Calculated properties

formula	space group	system	functional	result	experimental value
Ca₃MgO₄	Cmmm, no. 65	-	HSE06	calculated bandgap energy 5.61 eV	-
Gd2W4O15	P21/c	-	r2SCAN+U	ΔEf -2.64 eV per atom	-
CaAl₂Ge₂	P3̄m1, no. 164	-	r2SCANh	calculated direct gap Eg^dir 0.95 eV; calculated band-gap energy (incl. SOC) 0.00 eV; D_calc 3.70 g/cm3; decomposition energy (negative if stable) -130 meV atom⁻¹	-
(SF₆)(SeF₆)₇	R3̄, no. 148	(101̄7) surface plane	r2SCAN+rVV10	surface energy 0.11 J/m^2	-
beta-zirconium molybdate	-	-	r2SCAN	ε_STH − ε_VBM 1.63 eV; STH binding energy 0.53 eV	-
Cu₂Au₆Ga	P4₂/mnm, no. 136	-	r2SCAN	B0 150 GPa	-
PbLa2Te4	I-42d	-	r2SCAN+rVV10	mean atomic volume 32.8 Å³ per atom	-
HfSnO₄	I4₁/a, no. 88	-	HSE06	calculated bandgap energy 4.93 eV	-
silver(II) oxide	P2₁/c, no. 14	-	r2SCAN	mean atomic volume 13.5 Å³ per atom	volume = 13.33 Å³/atom (diffraction)
PbGe(BO3)2	R-3	-	r2SCAN+rVV10	mean atomic volume 10.9 Å³ per atom	-
Hf₃AuC₂	P6₃/mmc, no. 194	-	r2SCAN	D_calc 13.87 g/cm3; decomposition energy (negative if stable) 16 meV atom⁻¹; crystal binding energy relative to isolated atoms 7.20 eV per atom; density of states at the Fermi energy 0.60 per eV per atom	-
ScZr₅N₆	C2/m, no. 12	-	r2SCAN	surface formation energy of the most favourable termination of the easiest face at the N-rich extreme 1.51 J/m^2	-